Calculated properties

Formula  Symmetry  Theory  Result  observed
Ti3Sb  Pm-3m  r2SCAN  calculated Eg 0.0 eV  Ti3Sb (Pm-3n): band gap 0 eV (a metal, no gap)
CaLu2HfO6  Pc  r2SCAN  density 8.56 g/cm^3; decomposition energy (negative if stable) 46 meV/atom; atomization energy per atom 7.13 eV per atom  -
Na4CuTeO6  C2/m  r2SCAN  max. atomic moment 0.63 μ_B; magnetic polarization J 0.00 T; ferromagnetic stabilization energy relative to the lowest competing magnetic order -20 meV per magnetic atom  -
CaZnPb  P3m1  r2SCAN  shear elastic modulus 24 GPa; elastic modulus (E) 60 GPa  -